First-principles data

At the HSE06 level, cubic Al₂Ni (space group Fm3̄m) shows a lowest optical-branch frequency at the BZ center (negative for an imaginary mode) of 270.8 cm-1.

At the PBEsol level, orthorhombic Mo₂Nb (space group Cmcm) (under 4 GPa pressure) shows an atomic volume of 15.7 Å³ per atom.

According to WC, rhombohedral AlCdAsS (space group R3m) has a lowest optical-branch frequency at the BZ center (negative for an imaginary mode) of 53.94 cm-1.

At the HSE06 level, WP2 (space group C2/m) (-3% uniaxial strain along [100]) shows a calculated band gap of 0.00 eV. Experiment gives unstrained WP2 (Cmc21) a band gap of 0 eV (a metal, no gap).

At the HSE06 level, monoclinic MoW₄Nb (space group C2/m) (under 6 GPa pressure) shows a density of states N(E) averaged over approximately EF ± 0.2 eV of 0.299 states/eV per atom.

According to HSE06, tetragonal Re₃Ta (space group P4/nmm) has a formation energy from the elements of -0.11 eV atom⁻¹.

According to PBEsol, trigonal Cd₂Rh₃Sb (space group P3̄m1) (remark: doubtful: the cell is unstable against strain in DFT) has an elastic stiffness constant C11 of 251.2 GPa, an elastic stiffness constant C12 of 154.5 GPa, an elastic stiffness constant C13 of 112.1 GPa, an elastic stiffness constant C33 of 285.0 GPa and an elastic stiffness constant C44 of 15.91 GPa.

According to optB88-vdW, rhombohedral SrBaSTe (space group R3m) has a hole eff. mass (directional harmonic avg.) of 0.457 m₀.

According to HSE06, orthorhombic HfSn₂SiO₈ (space group Cmmm) (same cell size and shape as Sn₂GeSiO₈) has a calculated band gap of 4.93 eV.

According to SevenNet-l3i5 (machine-learned potential), orthorhombic AlNi₂Y₂ (space group Immm) (remark: without LO-TO splitting) has a maximum zone-center phonon frequency (no LO-TO splitting) of 271 cm-1.

According to PBEsol, BaSrCaWO6 (space group Cm) has a one-third of the trace of the high-frequency dielectric tensor of 4.479 and an isotropically averaged refractive index n(λ → ∞) of 2.116.

According to PET-OMAD-S+D3(BJ) (machine-learned potential), trigonal Ga₇InSe₆S₂ (space group P3m1) has an atomic volume of 22.7 Å³ per atom.

At the r2SCAN level, orthorhombic Mo₃Co (space group Immm) (+1% uniaxial deformation along [001]) shows an atomic volume of 14.7 Å³ per atom.

According to optB86b-vdW, Ba2CuAl2 (space group R-3m) (remark: doubtful: it includes the strain energy of another functional's geometry) has a formation energy from the elements of -0.20 eV atom⁻¹.

According to BEEF-vdW, cubic CuTi₃ (space group Pm3̄n) has a lowest optical-branch frequency at the BZ center (negative for an imaginary mode) of 120.7 cm-1.

At the HSE06 level, tetragonal NiSi (space group I4₁/amd) shows a calculated band gap of 0.00 eV. Measurements on NiSi (Pnma) find a band gap of 0 eV (metallic, no gap).

According to r2SCAN, monoclinic CdZnMg₄S₆ (space group C2/m) has an atomic volume of 17.9 Å³ per atom.

At the HSE06 level, Cd3HgTe4 (space group R3m) shows a calculated band gap of 0.92 eV. When Cd0.75Hg0.25Te (alloy, F-43m) is measured, the optical gap is 1.15 eV (film, electrodeposited as x = 0.72, annealed at 300 C with Hg loss, optical absorption).

At the HSE06+D3(BJ) level, 2H-NbS2 (space group P63/mmc) (+2.25% shear strain between [1-100] and [0001]) shows a calculated band gap of 0.00 eV. In experiments on unstrained NbS2 (P63/mmc), the band gap is 0 eV (a metal, no gap).

According to PBEsol, trigonal SnLaRbBr₆ (space group P312) (remark: without LO-TO splitting) has a maximum zone-center phonon frequency (no LO-TO splitting) of 166 cm-1.

According to r2SCAN, tetragonal ZnMgS₂ (space group I4̄2d) (under 1 GPa pressure) has an atomic volume of 20.8 Å³ per atom.

According to r2SCAN, CaCdOTe (space group P63mc) (remark: doubtful) has an εs of 14.0.

At the DD-r2SCANH level, tetragonal ZnAgSbO₄ (space group I4̄) shows a calculated minimum direct energy gap of 3.621 eV.

At the r2SCAN+rVV10 level, Ba4Sr2Se3Te3 (space group P-1) shows a hole eff. mass (directional harmonic avg.) of 0.473 m₀ and an energy of mixing ΔE_mix (reference states: Ba₂SeTe and Sr₂SeTe, both in space group R3̄m) of 12.72 meV/atom.

At the r2SCAN level, NbIr3 (space group Pm-3m) (+1% uniaxial strain along [110]) (remark: without LO-TO splitting) shows a maximum zone-center phonon frequency (no LO-TO splitting) of 171 cm-1.

According to HSE06, Ti3S (space group R-3c) has a formation energy from the elements of -0.66 eV atom⁻¹.

At the PBEsol level, Be2Al2Si2P3N3 (space group P1) shows a G_Hill of 77.49 GPa, an E_Hill of 196.0 GPa, a maximum phonon frequency at Γ (simulation cell) of 748.1 cm-1, an energy of mixing ΔE_mix (reference states: BeAlSiN₃ and BeAlSiP₃, both in space group Cc) of 236.3 meV/atom, an isotropic Poisson ratio (VRH) of 0.265 and an isotropic aggregate VP of 9.144 km/s.

According to vdW-DF3-opt2, hexagonal Re₉CN₂ (space group P6̄2m) has a density of states N(E) averaged over approximately EF ± 0.4 eV of 0.446 states/eV per atom and an energy of mixing ΔE_mix (reference states: Re₃N and Re₃C, both in space group P6̄m2) of -4.619 meV/atom.

At the r2SCAN level, rhombohedral Zn₅CdMgSe₇ (space group R3m) shows a formation energy from the elements of -0.91 eV atom⁻¹.

According to vdW-DF-cx, Ga2At3 (space group I41/amd) (remark: doubtful: the k-mesh, or the interpolation on it, may be too coarse) has a density of states N(E) averaged over approximately EF ± 0.2 eV of 0.134 states/eV per atom.

At the LAK level, rhombohedral GaInN₂ (space group R3̄m) (+1.6% (101̄0) biaxial strain) shows a strain energy of 5.391 meV/atom and an average of the two in-plane principal stresses (tension taken as positive) of 4.946 GPa.

At the evGW0@r2SCAN level, monoclinic ScPO₄ (space group P2₁/c) shows a calculated minimum direct energy gap of 5.968 eV.